First-principles data

CdBeSSe (space group R3m, No. 160)
functional: PET-OMAD-S (machine-learned potential)
lowest optical phonon at the zone centre (negative if imaginary): 63.91 cm⁻¹

B2 HfRu (space group Pm-3m)
functional: PET-OMat-S (machine-learned potential)
formation energy: -0.8 eV per atom
expt.: formation enthalpy -183.6 kJ/mol (calorimetry)

RuPdSi₂ (space group P4/mmm, No. 123)
functional: DFT (PBEsol)
volume: 13 Å³ per atom

barium monogermanide (BaGe) (space group Cmcm, No. 63)
functional: PBE+D3
density of states within about 0.2 eV of the Fermi level: 0.331 states/eV per atom
mean Fermi velocity: 3.600 10⁵ m/s

hexagonal Li3P (space group P63/mmc), -1% biaxial strain in the (11-20) plane
functional: r2SCAN meta-GGA
mean electron effective mass: 0.31 electron masses

HfPt2Sn (space group Fm-3m)
functional: DFT-LDA
remark: without LO-TO splitting
highest zone-center phonon frequency: 143 cm⁻¹

WHfC₂ (space group P6̄m2, No. 187)
functional: DFT (PBE)
volume: 12 Å³ per atom

AlB2-type scandium diboride
functional: r2SCAN meta-GGA
volume: 10 Å³ per atom
expt.: volume 10.08 Å³/atom (diffraction)

CaPb (space group P4/mmm, No. 123)
functional: DFT (PBEsol)
transverse speed of sound in a polycrystal: 1.668 km/s
elastic Debye temperature: 180.6 K

ScAl2N3 (space group P3m1), +3% uniaxial strain along [0001], other dimensions held
functional: PBE+D2
remark: doubtful
hole mass (harmonic mean over directions): 1.018 m_e

TiSi₃C₄ (space group P4̄m2, No. 115), biaxial ε∥ = -2%, (001) plane
functional: DFT (PBEsol)
calculated band gap: 0.8 eV

ordered Si₀.₅Ge₀.₅ (space group P3̄m1, No. 164), biaxial ε∥ = +2%, (0001) plane
functional: PET-OMat-S (machine-learned potential)
volume: 23 Å³ per atom